{"formula": "Hf2N2S", "sg": "I4/mmm", "xc": "SG4", "calculated energy gap [eV]": 1.4}
{"formula": "KRbI2O6", "sg": "Pm", "xc": "MS0", "calculated energy gap [eV]": 2.7}
{"formula": "Ba2CuO2F2", "sg": "I4/mmm", "case": "+1.8% shear strain between [110] and [001]", "xc": "TM", "calculated energy gap [eV]": 0.0}
{"formula": "MgYAlGe2", "sg": "P3m1", "xc": "HSE", "calculated energy gap [eV]": 0.0}
{"formula": "MoN2", "sg": "P-6m2", "case": "at 4 GPa", "xc": "HSE", "calculated energy gap [eV]": 1.3}
{"formula": "Mg3N2", "sg": "R-3c", "experiment": "Mg3N2 (Ia-3): band gap 2.8 eV", "xc": "r²SCAN", "calculated energy gap [eV]": 1.8}
{"formula": "KAlS2", "sg": "R-3m", "xc": "SCAN", "calculated energy gap [eV]": 3.3}
{"formula": "Cd2TiSe2S2", "sg": "Fmm2", "xc": "HISS+SOC", "calculated energy gap [eV]": 2.5}
{"formula": "Mn3NiAs", "sg": "P-4m2", "xc": "PBEsol+DMFT", "calculated energy gap [eV]": 0.0}
{"formula": "SrSnWO6", "sg": "P312", "xc": "HSE", "calculated energy gap [eV]": 4.1}
{"formula": "RbKS", "sg": "F-43m", "xc": "HSE", "calculated energy gap [eV]": 3.1}
{"formula": "CaMg2P2O8", "sg": "P-3", "xc": "WC", "calculated energy gap [eV]": 5.0}